Simulation summary

Compound & Symmetry & Case & Functional & Result & measured \\
\hline
(103)-oriented intermetallic TaPt$_{2}$ surface & Pnma, #62 & - & DFT (r2SCAN) & surface energy σ 2.30 J/m² & - \\
barium platinum zirconium sulfide (Ba$_{3}$PtZrS$_{6}$) & C2/c, #15 & - & DFT (r2SCAN) & K$_{0}$ 48 GPa & - \\
intermetallic CuAgAu$_{2}$ & P4/mmm, #123 & - & DFT (r2SCAN) & density 14.72 g cm⁻³; energy above the convex hull of competing phases -2 meV per atom; cohesive energy (E$_{coh}$) 3.47 eV atom⁻¹; electronic density of states at the Fermi level N(E$_{F}$) 0.27 per eV per atom & - \\
RbZn$_{2}$GaSe$_{3}$S & C2/c, #15 & As$_{\mathrm{Se}}$ & the study of a defect (r2SCAN, along one configuration coordinate) & defect electron-phonon coupling strength (Huang-Rhys S) 15.1 & - \\
La3Nb8O24 & C2/m & (100) surface & DFT (r2SCAN) & surface energy σ 1.04 J/m² & - \\
copper peroxide (CuO$_{2}$) & Pbca, #61 & - & hybrid DFT (HSE06) & calculated E$_{g}$ (direct) 2.90 eV; density 5.25 g cm⁻³; energy above the convex hull of competing phases 203 meV per atom & - \\
LuAP perovskite & - & - & DFT (r2SCAN) & density 8.37 g cm⁻³; energy above the convex hull of competing phases 8 meV per atom; cohesive energy (E$_{coh}$) 6.90 eV atom⁻¹ & density 8.3 g/cm³ (perovskite, single crystal, Ce-activated) \\
terbium vanadium silicide (TbVSi) & P4/nmm, #129 & - & DFT (r2SCAN) & density 6.90 g cm⁻³; energy above the convex hull of competing phases 46 meV per atom; electronic density of states at the Fermi level N(E$_{F}$) 0.44 per eV per atom & - \\
MgZnSiO$_{4}$ & Imma, #74 & - & a hybrid's calculation of manganese's light (HSE06 ΔSCF on r2SCAN+U's structure, scaled to measurement) & luminescence energy of divalent manganese 1.64 eV & - \\
thulium silver telluride (Tm$_{6}$AgTe$_{2}$) & P$\bar{6}$2m, #189 & - & DFT (r2SCAN) & heat of formation -0.71 eV atom⁻¹ & - \\
Mg3Be8Al6GeSiN16 & P3m1 & - & DFT (r2SCAN) & K$_{0}$ 189 GPa & - \\
CuZn4S4F & P213 & - & DFT (r2SCAN) & cell volume per atom 18.9 A^3/atom & - \\
copper zinc sulfide (Cu$_{4}$ZnS$_{3}$) & I$\bar{4}$m2, #119 & - & hybrid DFT (HSE06) & calculated E$_{g}$ (direct) 0.90 eV & - \\
Na$_{2}$CaLa$_{2}$V$_{3}$O$_{13}$ & P2$_{1}$/m, #11 & - & r2SCAN+U & heat of formation -2.83 eV atom⁻¹ & - \\
barium calcium magnesium nitride (BaCaMg$_{4}$N$_{4}$) & P$\bar{3}$m1, #164 & - & DFT (r2SCAN) & density 3.83 g cm⁻³; energy above the convex hull of competing phases 48 meV per atom; cohesive energy (E$_{coh}$) 3.87 eV atom⁻¹ & - \\
KSr7As3Te3 & R3 & - & r2SCAN+rVV10 & shear modulus 24 GPa; Young's modulus of elasticity 58 GPa & - \\
LaY2ScNi4 & Pmm2 & - & DFT (r2SCAN) & heat of formation -0.34 eV atom⁻¹ & - \\
La2Ti2O7 & P21 & - & hybrid DFT (HSE06) & calculated E$_{g}$ (direct) 4.50 eV & band gap 3.8 eV (monoclinic perovskite) \\
barium cobalt nitride (BaCoN) & Pnma, #62 & - & DFT (r2SCAN) & net spin moment 0.60 μB per atom & - \\
LiMgMnIn12Ga2As16 & C2 & - & r2SCAN+rVV10 & highest magnetic moment on any atom 3.97 μB; magnetic polarization J 0.05 T; magnitude of the spin polarisation of the Fermi-level density of states 91 %; energy gain of the FM state over the most stable alternative spin configuration 51 meV per magnetic atom & - \\
selenium dioxide (SeO$_{2}$) & Pmc2$_{1}$, #26 & - & DFT (r2SCAN) & K$_{0}$ 24 GPa & - \\
Cs2Sb3As3Te & P-1 & - & r2SCAN+rVV10 & shear modulus 5 GPa; Young's modulus of elasticity 13 GPa & - \\
double perovskite Sr$_{2}$CaWO$_{6}$ & P2$_{1}$/c, #14 & - & hybrid DFT (HSE06) & calculated E$_{g}$ 4.66 eV & band gap 3.51 eV (double perovskite, powder, optical gap quoted from earlier work) \\
(21-31) AlI$_{12}$LiZr$_{6}$ surface & R-3, rhombohedral & - & r2SCAN+rVV10 & surface energy σ 0.29 J/m² & - \\
KYMgCdSeS$_{3}$ & R3m, #160 & - & r2SCAN+rVV10 & heat of formation -1.68 eV atom⁻¹ & - \\
lutetium rhodium germanide (Lu$_{4}$Rh$_{7}$Ge$_{6}$) & Im$\bar{3}$m, #229 & (100) slab & DFT (r2SCAN) & surface energy σ 1.90 J/m² & - \\
intermetallic Hf$_{3}$Os$_{2}$Pb$_{2}$ & I4/mmm, #139 & - & DFT (r2SCAN) & density 14.75 g cm⁻³; cohesive energy (E$_{coh}$) 6.23 eV atom⁻¹; electronic density of states at the Fermi level N(E$_{F}$) 0.699 per eV per atom & - \\
RbLuO2 & R-3m & - & DFT (r2SCAN) & K$_{0}$ 94 GPa & - \\
tin tantalum sulfide (SnTaS$_{2}$) & R$\bar{3}$m, #166 & (0001) slab & r2SCAN+rVV10 & surface energy σ 0.21 J/m² & - \\
Co3Si4O10Cl2 & C2/m & - & r2SCAN+U+rVV10 & energy lowering from the most stable collinear to a spiral spin structure 0.0 meV per magnetic atom; magnitude of the spin-spiral wave vector q 0 ° per nm; angle away from parallel or antiparallel alignment for the spiral's nearest rotating spins 0.00 degrees & - \\
Mo6Ni6C & Fd-3m & (100) surface, no spin & DFT (r2SCAN) & work function Φ 4.57 eV & - \\
germanium dioxide (GeO$_{2}$) & Ia$\bar{3}$, #206 & - & DFT (r2SCAN) & shear modulus 38 GPa; Young's modulus of elasticity 80 GPa & GeO2 (amorphous): shear modulus 18.7 GPa (glass, listed for glass transition range); GeO2 (amorphous, glass): Young's modulus 43.3 GPa \\